WC run on ordered Ga0.5Al0.5N (P4/nmm, no. 129), at 5 GPa finished: computed Eg^dir = 2.356 eV
r2SCAN+rVV10 run on Fe2 Nb1 Sb2 V1 (P-4m2, no. 115) (remark: doubtful: it includes the strain energy of another functional's geometry) finished: excess enthalpy over a mechanical mixture of F-43m NbFeSb and F-43m VFeSb = 16.11 meV atom⁻¹
PET-OMAD-S (machine-learned potential) run on Ir1 K1 Te2 (P-3m1, no. 164) finished: bulk modulus B0 = 49 GPa
PBEsol run on Al3 Fe2 Mn1 (P4/mmm, no. 123), at 12 GPa finished: net spin moment = 0.51 Bohr magnetons per atom
r2SCAN run on Al2 Bi3 In2 P1 (P3m1, no. 156), on the lattice of In2Al2PSb3 finished: lowest optical-branch frequency at the BZ center (negative for an imaginary mode) = 15.61 cm-1
optB88-vdW run on Au2 Ba1 La1 Zn2 (P-3m1, no. 164) finished: DOS near EF (about ±0.2 eV) = 0.653 states/eV per atom
r2SCAN run on ordered In0.5Ga0.5N (P3m1, no. 156), at 1.5 GPa (remark: without LO-TO splitting) finished: top zone-centre optical mode = 670 cm-1
rMS-RPBEl run on alpha-Co (P6_3/mmc, no. 194), +1.5% shear strain between [1-100] and [0001] finished: computed VBM–CBM gap = 0.00 eV; vs expt.: unstrained Co (P63/mmc): band gap = 0 eV (a metal, no gap)
r2SCAN+D3(BJ)-ATM run on Bi4 Mg1 O8 (P-1, no. 2), +2% biaxial strain in the (001) plane, other dimensions held finished: strain energy per atom = 8.237 meV atom⁻¹, average of the two in-plane principal stresses (tension taken as positive) = 4.175 GPa
LDA run on Al2 Ga1 P2 Sb1 (Imm2, no. 44), on the lattice of GaAl2P2As finished: computed Eg^dir = 0.716 eV
HSE12 run on Mn3 Rh1 (Pm-3m, no. 221) finished: DOS near EF (about ±0.2 eV) = 0.541 states/eV per atom, average electron speed at the Fermi level = 6.062 10⁵ m/s
PBEsol run on InGa2AlSb4 (Amm2), -3% biaxial strain in the (100) plane finished: cell volume per atom = 29.0 Å3/atom
MACE-MPA-0+D3(BJ) (machine-learned potential) run on Ag1 Cd1 Li1 O2 (C2/m, no. 12) finished: lowest optical-branch frequency at the BZ center (negative for an imaginary mode) = -35.63 cm-1
r2SCAN+SOC run on Ag1 Mg1 Zr4 (P4/mmm, no. 123), on the lattice of MgZr4Cu finished: DOS near EF (about ±0.2 eV) = 0.825 states/eV per atom
HSE06 run on ordered BaZn0.5Cd0.5 (P4/mmm, no. 123) finished: computed VBM–CBM gap = 0.00 eV
vdW-DF3-opt2 run on Ag2 B1 Ga1 Se2 Te2 (C2, no. 5) finished: computed VBM–CBM gap = 0.75 eV